Simulation summary

trigonal WMoPt3Al7 (P312, no. 149); MS2; N(E) within ~0.4 eV of E_F: 0.425 states/eV per atom
diamond cubic Si (Fd-3m), (111) surface, 9.4 Å film, hydrogen-capped; PBE0@PBE; calculated E_g^dir: 3.218 eV [experimental value: bulk Si (Fd-3m): smallest direct gap 3.43 eV (0 K, at zone centre)]
CsGaS2-mC16, neutral Cs-site vacancy, supercell size: 32 atoms; r2SCAN; mean outward relaxation of the nearest neighbours around the defect: 0.017 angstrom; largest displacement magnitude among host-lattice atoms: 0.307 angstrom
cubic aluminium phosphide(110) surface, 9.7 Å thick film; r2SCAN; ionization potential: 6.0 eV
trigonal Sc2CS(11-20) surface (P3m1, no. 156), 5.7 Å thick film; WC; electron affinity (EA): 2.5 eV
cubic BaRh2 (Fd-3m, no. 227), Ba-site Sr, 1 of 8 replaced; r2SCAN; N(E) within ~0.4 eV of E_F: 1.060 states/eV per atom
tetragonal ordered NaZn0.75Hg0.25As (I-42m, no. 121); r2SCAN; electron effective mass: 0.09 m_e
monoclinic Ti5NbN6(100) surface (C2/m, no. 12), 13.5 Å thick film; r2SCAN; work function: 3.2 eV
BaCdSbF (P4/nmm), (100) surface, 7.0 Å film; PBE; electron affinity (EA): 2.8 eV
Sc3InGa2N6 (R3); r²SCAN+D3(BJ); bulk elastic modulus: 156 GPa
monoclinic YCo2Au2As2 (Pm, no. 6); AM05; N(E) within ~0.4 eV of E_F: 0.751 states/eV per atom
2H-WSSe, W-site Re, 1 of 8 replaced; PBE+D3(BJ); unit cell dimension a: 3.203 angstrom; c-axis length: 12.41 angstrom; mean distance between the dopant and its 6 nearest neighbours: 2.468 angstrom; ΔV_atom/V_atom: -1.000 %
B1 yttrium monobismuthide(001) surface, 15.6 Å thick film; PBEsol; calculated energy band gap: 0.0 eV [experimental value: bulk YBi (Fm-3m): band gap 0 eV (metallic, no gap)]
orthorhombic PbBiFeZrO6 (Imm2, no. 44); PBEsol; total magnetic moment per atom: 0.5 Bohr magnetons per atom
triclinic ordered Ge1.5Sn0.5SiN4 (P1, no. 1); PBE; alloy formation enthalpy from the C2 parent compounds Ge3Si3N8 and Ge3Sn3N8: 50.16 meV atom⁻¹
trigonal ordered In0.5Ga0.5N(11-20) surface (P3m1, no. 156), 6.8 Å thick film; PBE; surface energy per unit area: 1.2 J m⁻²
rhombohedral PtTe (R-3m, no. 166), Te-site P, biaxial ε_∥ = +1% on (0001), 12.5% P; rev-vdW-DF2; unit cell dimension a: 4.026 angstrom; c-axis length: 19.77 angstrom; mean distance between the dopant and its 3 nearest neighbours: 2.314 angstrom; ΔV_atom/V_atom: -0.881 %
CaC2-type barium dioxide, O-site F, 25% F-doped; PBEsol (remark: doubtful); c-axis length: 7.262 angstrom
monoclinic Ta2Nb4O15 (Cm, no. 8); r2SCAN; Nb–neighbour distance averaged over the 5 closest atoms: 1.970 angstrom
alpha-lithium metaaluminate(11-20) surface, 7.0 Å thick film; PBEsol; electron affinity (EA): 2.4 eV
orthorhombic Cu2Al3(001) surface (Immm, no. 71), 6.9 Å thick film; LDA; N(E) within ~0.2 eV of E_F: 0.290 states/eV per atom
tetragonal cuprous chloride (P42/ncm, no. 138), 2D sheet, 3-layer stack; PBE+D3(BJ); electron affinity (EA): 3.5 eV
monoclinic ordered Al0.5Ga1.5O3 (Pm, no. 6); PBEsol; highest zone-center phonon frequency of the computed cell: 771.2 cm-1; alloy formation enthalpy from the R3m parent compounds Al2O3 and Ga2O3: 34.97 meV atom⁻¹
monoclinic NbWS4 (Pm, no. 6), 2D sheet, 1 layer thick; PBE+D3(BJ); cleaving energy: 0.6 J m⁻²